DFT results

With r²SCAN, we obtain for GaHf3N5 (Imm2) a magnetic moment of 0.0 μB/atom. With r²SCAN, we obtain for HfF4 (Fmmm) (NM calculation) a volume of 13 Å³/atom. In experiments on HfF4 (C2/c), the volume is 11.89 Å³/atom (diffraction). Calculations on LaFe2GeC (Cmcm) with r²SCAN yield a density of 6.98 g/cm³, an energy above competing phases of 109 meV/atom, a cohesive energy of 5.22 eV/atom and a states at Fermi level of 0.31 per eV per atom. Calculations on TiPd3Si3 (Cmcm) with r²SCAN yield a formation energy of -0.6 eV/atom.